CaZn₃Al₂ in P6/mmm by DFT (r2SCAN) -> formation energy -0.25 eV atom⁻¹
ScFePt₂ in I4/mmm by DFT (r2SCAN) -> crystallographic density D_x 13.14 g/cm³, energy relative to the most stable decomposition products 107 meV/atom, cohesive energy E_c 5.81 eV atom⁻¹, density of states at the Fermi level 0.42 per eV per atom
SnSe₂ in Fd-3m by r²SCAN+rVV10 -> magnetic moment per atom 0.00 Bohr magnetons per atom
RuIrSb₂Te₂ in P2₁ by DFT (r2SCAN) -> average volume per atom 22.3 Å3/atom
K₂CdTe₂ (010) surface in Ibam by r²SCAN+rVV10 -> specific surface energy 0.22 J/m^2
Ga2Te3 in P42/mnm by r²SCAN+rVV10 -> average volume per atom 32.8 Å3/atom
KBiS2 in R-3m by r²SCAN+rVV10 -> average volume per atom 26.8 Å3/atom; vs measured: volume 27.18 Å³/atom (293 K, diffraction)
zinc-blende ScP by HSE06+D3 -> formation energy -1.06 eV atom⁻¹; vs measured: ScP (Fm-3m): formation enthalpy -343 kJ/mol, or -1.78 eV/atom (298 K, Knudsen effusion at 1767-2209 K)
Hf₆Ag₂Hg₄N₃ in C2/m by DFT (r2SCAN) -> magnetic moment per atom 0.00 Bohr magnetons per atom
Tl₃TaSe₄ in I-43m by DFT (r2SCAN) -> formation energy -0.71 eV atom⁻¹
CsIr₂B₂ (111) surface in Fddd by r²SCAN+rVV10 -> specific surface energy 0.56 J/m^2
Li₃Ti₃V₅Co₈Si₈ (111) surface in Pmm2, NSP calculation by DFT (r2SCAN) (remark: may be polar) -> specific surface energy 2.45 J/m^2
Ra₂OsO₆ in Fm-3m by DFT (r2SCAN) -> rigidity modulus 24 GPa, E 64 GPa
Y₂Ru₃Si in R-3m by DFT (PBEsol) -> calculated energy band gap 0.00 eV
KBiO3 in P6322 by hybrid DFT (HSE06) -> calculated smallest direct band-gap energy E_g,dir 2.77 eV, calculated SOC-corrected band gap 2.75 eV; vs measured: KBiO3 (phase not stated): band gap 2.04 eV
SrCuZnGaS₄ in P3₁ by DFT (r2SCAN) -> crystallographic density D_x 4.05 g/cm³, cohesive energy E_c 3.91 eV atom⁻¹
HfZrCN in R3m by DFT (r2SCAN) -> formation energy -1.54 eV atom⁻¹
Ti₃AsS₃ in P6₃/m by DFT (r2SCAN) -> crystallographic density D_x 3.73 g/cm³, energy relative to the most stable decomposition products 36 meV/atom, cohesive energy E_c 5.12 eV atom⁻¹, density of states at the Fermi level 0.58 per eV per atom
Y₅CSe₄ in I4/m by DFT (r2SCAN) -> rigidity modulus 50 GPa, E 125 GPa
CdZn3In4Ge4N12 in P1 by DFT (r2SCAN) -> formation energy -0.17 eV atom⁻¹
PrMnB₄ in I4/mmm by DFT (r2SCAN) (remark: 4f moments left out) -> max. atomic moment 2.47 Bohr magnetons, magnetisation μ_0M 0.00 T, magnitude of the spin polarization at the Fermi level 0.00 %, magnetic energy difference ΔE = E_other − E_FM (lowest-energy other order) -155 meV per magnetic atom
Li4Cu(C6H4O3N)4(OH)·3H2O in P1 by r²SCAN+D4 -> crystallographic density D_x 1.72 g/cm³, energy relative to the most stable decomposition products 278 meV/atom
NiPd₂B in Pnma by DFT (r2SCAN) -> formation energy -0.16 eV atom⁻¹
Ag2HgGeTe4 in I-4 by r²SCAN+rVV10 -> incompressibility 46 GPa